{"compound": "tetragonal Ti₅Pd₄P₄", "space_group": "I4/m", "method": "r²SCAN+DMFT at 600 K with a fixed double counting, paramagnetic", "DMFT gap in the paramagnetic phase [eV]": 0.0, "DMFT quasiparticle mass enhancement m*/m_b": 1.15, "DMFT Sommerfeld coefficient C_el/T per formula unit [mJ/(mol K²)]": 20.3, "DMFT local moment μ_loc (instantaneous) [Bohr magnetons]": 1.6, "local magnetic moment at long times in dynamical mean-field theory [Bohr magnetons]": 0.13}
{"compound": "Ti2In2N", "space_group": "R-3m", "method": "r²SCAN+DMFT at 600 K with a fixed double counting, paramagnetic", "DMFT gap in the paramagnetic phase [eV]": 0.0, "DMFT quasiparticle mass enhancement m*/m_b": 1.17, "DMFT Sommerfeld coefficient C_el/T per formula unit [mJ/(mol K²)]": 7.6, "DMFT local moment μ_loc (instantaneous) [Bohr magnetons]": 1.544, "local magnetic moment at long times in dynamical mean-field theory [Bohr magnetons]": 0.11}
{"compound": "orthorhombic TaVNi", "space_group": "Amm2", "method": "PBEsol+DMFT at 600 K with a fixed double counting, paramagnetic", "DMFT gap in the paramagnetic phase [eV]": 0.0, "DMFT quasiparticle mass enhancement m*/m_b": 1.19, "DMFT Sommerfeld coefficient C_el/T per formula unit [mJ/(mol K²)]": 7.5, "highest DMFT-calculated instantaneous local moment along the quantization axis [Bohr magnetons]": 1.90, "largest long-time local moment (z component, paramagnetic DMFT) [Bohr magnetons]": 0.29}
{"compound": "Cr2Rh3", "space_group": "Cmcm", "system": "double counting: fixed, bands: pbesol, kelvin: 300", "method": "PBEsol+DMFT at 300 K with a fixed double counting, paramagnetic", "DMFT gap in the paramagnetic phase [eV]": 0.0, "DMFT quasiparticle mass enhancement m*/m_b": 1.91, "DMFT Sommerfeld coefficient C_el/T per formula unit [mJ/(mol K²)]": 24.8, "largest long-time local moment (z component, paramagnetic DMFT) [Bohr magnetons]": 0.75, "highest DMFT-calculated instantaneous local moment along the quantization axis [Bohr magnetons]": 2.46}
{"compound": "BaCr2As2", "space_group": "I4/mmm", "method": "r²SCAN+DMFT at 600 K with a fixed double counting, paramagnetic", "DMFT gap in the paramagnetic phase [eV]": 0.0, "DMFT local moment μ_loc (instantaneous) [Bohr magnetons]": 3.665, "experiment": "band gap 0 eV (a metal, no gap)"}
{"compound": "hexagonal YZrCo₆B₄", "space_group": "P6/mmm", "system": "double counting: fixed, bands: r2scan, kelvin: 600", "method": "r²SCAN+DMFT at 600 K with a fixed double counting, paramagnetic", "DMFT gap in the paramagnetic phase [eV]": 0.0, "DMFT quasiparticle mass enhancement m*/m_b": 1.26, "DMFT Sommerfeld coefficient C_el/T per formula unit [mJ/(mol K²)]": 13.2, "largest long-time local moment (z component, paramagnetic DMFT) [Bohr magnetons]": 0.09, "highest DMFT-calculated instantaneous local moment along the quantization axis [Bohr magnetons]": 1.39}
{"compound": "cubic WMn", "space_group": "Pm3̄m", "system": "double counting: fixed, bands: pbesol, kelvin: 600", "method": "PBEsol+DMFT at 600 K with a fixed double counting, paramagnetic", "DMFT gap in the paramagnetic phase [eV]": 0.0, "DMFT quasiparticle mass enhancement m*/m_b": 1.95, "DMFT Sommerfeld coefficient C_el/T per formula unit [mJ/(mol K²)]": 22.0, "largest long-time local moment (z component, paramagnetic DMFT) [Bohr magnetons]": 0.93, "highest DMFT-calculated instantaneous local moment along the quantization axis [Bohr magnetons]": 2.07}
{"compound": "orthorhombic Co₃Ni₁₃", "space_group": "Amm2", "method": "r²SCAN+DMFT at 600 K with a fixed double counting, paramagnetic", "DMFT gap in the paramagnetic phase [eV]": 0.0, "highest DMFT-calculated instantaneous local moment along the quantization axis [Bohr magnetons]": 1.65, "largest long-time local moment (z component, paramagnetic DMFT) [Bohr magnetons]": 1.01}
{"compound": "orthorhombic HfTi₂C₃", "space_group": "Immm", "method": "r²SCAN+DMFT at 600 K with a fixed double counting, paramagnetic", "DMFT gap in the paramagnetic phase [eV]": 0.0, "DMFT quasiparticle mass enhancement m*/m_b": 1.03, "DMFT Sommerfeld coefficient C_el/T per formula unit [mJ/(mol K²)]": 1.8, "highest DMFT-calculated instantaneous local moment along the quantization axis [Bohr magnetons]": 1.46, "largest long-time local moment (z component, paramagnetic DMFT) [Bohr magnetons]": 0.04}
{"compound": "orthorhombic FeCoB", "space_group": "Fmmm", "method": "r²SCAN+DMFT at 600 K with a fixed double counting, paramagnetic", "DMFT gap in the paramagnetic phase [eV]": 0.0, "highest DMFT-calculated instantaneous local moment along the quantization axis [Bohr magnetons]": 1.96, "largest long-time local moment (z component, paramagnetic DMFT) [Bohr magnetons]": 0.97}
{"compound": "rhombohedral Zr₃TiFe₈", "space_group": "R3m", "method": "PBEsol+DMFT at 600 K with a fixed double counting, paramagnetic", "DMFT gap in the paramagnetic phase [eV]": 0.0, "DMFT quasiparticle mass enhancement m*/m_b": 2.20, "DMFT Sommerfeld coefficient C_el/T per formula unit [mJ/(mol K²)]": 134.2, "highest DMFT-calculated instantaneous local moment along the quantization axis [Bohr magnetons]": 2.06, "largest long-time local moment (z component, paramagnetic DMFT) [Bohr magnetons]": 1.00}
{"compound": "tetragonal TiNiPt₆", "space_group": "P4/mmm", "method": "r²SCAN+DMFT at 600 K with a fixed double counting, paramagnetic", "DMFT gap in the paramagnetic phase [eV]": 0.0, "DMFT quasiparticle mass enhancement m*/m_b": 1.32, "DMFT Sommerfeld coefficient C_el/T per formula unit [mJ/(mol K²)]": 23.4, "highest DMFT-calculated instantaneous local moment along the quantization axis [Bohr magnetons]": 1.53, "largest long-time local moment (z component, paramagnetic DMFT) [Bohr magnetons]": 0.43}
{"compound": "orthorhombic YCoSn", "space_group": "Pnma", "system": "double counting: fixed, bands: pbesol, kelvin: 1200", "method": "PBEsol+DMFT at 1200 K with a fixed double counting, paramagnetic", "DMFT gap in the paramagnetic phase [eV]": 0.0, "DMFT quasiparticle mass enhancement m*/m_b": 1.54, "DMFT Sommerfeld coefficient C_el/T per formula unit [mJ/(mol K²)]": 10.0, "largest long-time local moment (z component, paramagnetic DMFT) [Bohr magnetons]": 0.75, "highest DMFT-calculated instantaneous local moment along the quantization axis [Bohr magnetons]": 1.518}
{"compound": "tetragonal Fe₁₃Rh₃", "space_group": "P4/mmm", "method": "PBEsol+DMFT at 600 K with a fixed double counting, paramagnetic", "DMFT gap in the paramagnetic phase [eV]": 0.0, "highest DMFT-calculated instantaneous local moment along the quantization axis [Bohr magnetons]": 2.67, "largest long-time local moment (z component, paramagnetic DMFT) [Bohr magnetons]": 2.37}
{"compound": "tetragonal Ti₄VBi₂", "space_group": "I4/mcm", "method": "r²SCAN+DMFT at 600 K with a fixed double counting, paramagnetic", "DMFT gap in the paramagnetic phase [eV]": 0.0, "DMFT quasiparticle mass enhancement m*/m_b": 1.20, "DMFT Sommerfeld coefficient C_el/T per formula unit [mJ/(mol K²)]": 15.2, "highest DMFT-calculated instantaneous local moment along the quantization axis [Bohr magnetons]": 1.82, "largest long-time local moment (z component, paramagnetic DMFT) [Bohr magnetons]": 0.13}
{"compound": "hexagonal WFe₂", "space_group": "P6₃/mmc", "method": "r²SCAN+DMFT at 600 K with a fixed double counting, paramagnetic", "DMFT gap in the paramagnetic phase [eV]": 0.0, "highest DMFT-calculated instantaneous local moment along the quantization axis [Bohr magnetons]": 1.92, "local magnetic moment at long times in dynamical mean-field theory [Bohr magnetons]": 0.66}
{"compound": "tetragonal MnIrO₄", "space_group": "I4₁md", "system": "double counting: following, kelvin: 600", "method": "r²SCAN+DMFT at 600 K, paramagnetic", "DMFT gap in the paramagnetic phase [eV]": 0.0, "largest long-time local moment (z component, paramagnetic DMFT) [Bohr magnetons]": 2.88, "highest DMFT-calculated instantaneous local moment along the quantization axis [Bohr magnetons]": 3.07}
{"compound": "monoclinic Fe₆Ga₂Al", "space_group": "C2/m", "system": "double counting: fixed, bands: r2scan, kelvin: 600", "method": "r²SCAN+DMFT at 600 K with a fixed double counting, paramagnetic", "DMFT gap in the paramagnetic phase [eV]": 0.0, "largest long-time local moment (z component, paramagnetic DMFT) [Bohr magnetons]": 1.88, "highest DMFT-calculated instantaneous local moment along the quantization axis [Bohr magnetons]": 2.36}
{"compound": "tetragonal TmTiGe", "space_group": "P4/nmm", "method": "r²SCAN+DMFT at 600 K with a fixed double counting, paramagnetic", "remark": "4f levels left out; 4f moments left out", "DMFT gap in the paramagnetic phase [eV]": 0.0, "DMFT quasiparticle mass enhancement m*/m_b": 1.25, "highest DMFT-calculated instantaneous local moment along the quantization axis [Bohr magnetons]": 1.62, "largest long-time local moment (z component, paramagnetic DMFT) [Bohr magnetons]": 0.30}
{"compound": "Heusler Cu₂TiIn", "space_group": "Fm3̄m", "method": "PBEsol+DMFT at 600 K with a fixed double counting, paramagnetic", "DMFT gap in the paramagnetic phase [eV]": 0.0, "DMFT quasiparticle mass enhancement m*/m_b": 1.23, "DMFT Sommerfeld coefficient C_el/T per formula unit [mJ/(mol K²)]": 5.5, "highest DMFT-calculated instantaneous local moment along the quantization axis [Bohr magnetons]": 1.69, "largest long-time local moment (z component, paramagnetic DMFT) [Bohr magnetons]": 0.21}
{"compound": "trigonal Ti₆Ga₂C", "space_group": "P3̄m1", "system": "double counting: fixed, bands: pbesol, kelvin: 600", "method": "PBEsol+DMFT at 600 K with a fixed double counting, paramagnetic", "DMFT gap in the paramagnetic phase [eV]": 0.0, "DMFT quasiparticle mass enhancement m*/m_b": 1.28, "DMFT Sommerfeld coefficient C_el/T per formula unit [mJ/(mol K²)]": 34.9, "local magnetic moment at long times in dynamical mean-field theory [Bohr magnetons]": 0.24, "DMFT local moment μ_loc (instantaneous) [Bohr magnetons]": 1.637}
{"compound": "tetragonal MnIr₄", "space_group": "I4/m", "system": "double counting: following, kelvin: 600", "method": "r²SCAN+DMFT at 600 K, paramagnetic", "DMFT gap in the paramagnetic phase [eV]": 0.0, "highest DMFT-calculated instantaneous local moment along the quantization axis [Bohr magnetons]": 3.23}
{"compound": "cubic Sr₃Ni₄Zn₄", "space_group": "I4̄3m", "method": "PBEsol+DMFT at 600 K with a fixed double counting, paramagnetic", "DMFT gap in the paramagnetic phase [eV]": 0.0, "DMFT quasiparticle mass enhancement m*/m_b": 1.20, "DMFT Sommerfeld coefficient C_el/T per formula unit [mJ/(mol K²)]": 26.5, "highest DMFT-calculated instantaneous local moment along the quantization axis [Bohr magnetons]": 0.91, "largest long-time local moment (z component, paramagnetic DMFT) [Bohr magnetons]": 0.10}
{"compound": "cubic NiPd₇", "space_group": "Fm3̄m", "system": "u: 4.5, double counting: fixed, bands: pbesol, kelvin: 600", "method": "PBEsol+DMFT at 600 K with U = 4.5 eV and a fixed double counting, paramagnetic", "DMFT gap in the paramagnetic phase [eV]": 0.0, "DMFT quasiparticle mass enhancement m*/m_b": 1.43, "DMFT Sommerfeld coefficient C_el/T per formula unit [mJ/(mol K²)]": 63.0, "largest long-time local moment (z component, paramagnetic DMFT) [Bohr magnetons]": 0.68, "highest DMFT-calculated instantaneous local moment along the quantization axis [Bohr magnetons]": 1.12}